DFT results

[DFT-r2SCAN] MnB31N32 [P-43m]: volume = 6.0 Å³/atom
[DFT-r2SCAN] K2Ti2O5 [C2/m]: volume = 15.6 Å³/atom
[vdW-DF3-opt2] CuNb₈Si₂S₁₆F₆ [P-3m1]: volume = 18.6 Å³/atom
[DFT-r2SCAN] ordered Mg₀.₇₅Zn₀.₂₅Te [P-43m]: volume = 32.4 Å³/atom
[r²SCAN+rVV10] CuZnI₃ [C222₁]: volume = 31.9 Å³/atom
[HSEsol] KLaMgTeO₆ [P2₁/m]: volume = 12.2 Å³/atom
[HSEsol] Ba₄Ga₂TiTeO₁₂ [R-3m]: volume = 12.5 Å³/atom
[DFT-r2SCAN] PbPtTeO6 [P-31c]: volume = 14.4 Å³/atom
[DFT-r2SCAN] Li₈BaPt₄ [I4/mmm]: volume = 16.8 Å³/atom
[DFT-r2SCAN] GaSn₂Br₅ [Cmcm]: volume = 38.0 Å³/atom
[DFT-r2SCAN] CsNb3O7 [Pnma]: volume = 16.1 Å³/atom
[DFT-r2SCAN] K2WO4 [C2/m]: volume = 18.3 Å³/atom; vs observed: volume = 18.36 Å³/atom (diffraction)